Calculated properties

Calculations on Cr₅Te₈ [P3̄m1] with r2SCAN+rVV10 yield a magnetic moment of 1.1 μB/atom. When CrTe1.6 (alloy, C2/m) is measured, the saturation moment per atom is 0.9231 μB (saturation magnetization).